Computed values

[PET-OMat-S (machine-learned potential)] cubic MoO₃ (remark: without LO-TO splitting): top zone-centre optical mode = 522 cm⁻¹ [measured: MoO3 (α, orthorhombic, Pnma): highest zone-centre phonon 995 cm⁻¹ (powder, Raman-active modes only, Raman scattering)]
[PBE0] h-BN (space group P6₃/mmc), 3 GPa: calculated smallest valence-to-conduction band gap at the same k-point = 5.272 eV [measured: BN (hexagonal layered, P63/mmc): smallest direct gap 6.36 eV (film, 300 K, photocurrent excitation spectroscopy)]
[GGA-PBEsol] InGa₂N₃ (space group Cmc2₁), uniaxial [100] strain of -1.5%: a-axis length = 3.230 Å, length of lattice vector b = 17.27 Å, lattice parameter c = 5.379 Å, ρ_calc = 6.560 g cm⁻³, mean distance to the closest neighbouring atom = 1.972 Å, minimum first-shell distance around Ga = 1.930 Å
[r²SCAN] WMoCo6 (space group P-6m2): DOS near E_F (about ±0.2 eV) = 0.609 states/eV per atom, spin polarisation in the vicinity of the Fermi level = 17.28 %, maximum local spin moment = 0.807 μB
[r²SCAN+SOC] ThSe₂ (space group Pnma): mean atomic volume = 25.8 Å^3/atom [measured: volume 25.41 Å³/atom (diffraction)]
[SevenNet-l3i5 (machine-learned potential)] HfTiVN3 (space group P3m1), +0.8% biaxial strain in the (11-20) plane: total energy per atom referenced to zero strain = 1.209 meV per atom, avg. in-plane stress (+ = tension) = 2.433 GPa
[optB88-vdW] MoTeSe (space group R3m), +3% biaxial strain in the (0001) plane, other dimensions held: total energy per atom referenced to zero strain = 22.53 meV per atom, avg. in-plane stress (+ = tension) = 4.705 GPa
[CHGNet 0.3.0 (machine-learned potential)] Pd₂NiB₃ (space group Cmcm), uniaxial [010] strain of +2%: mean atomic volume = 9.9 Å^3/atom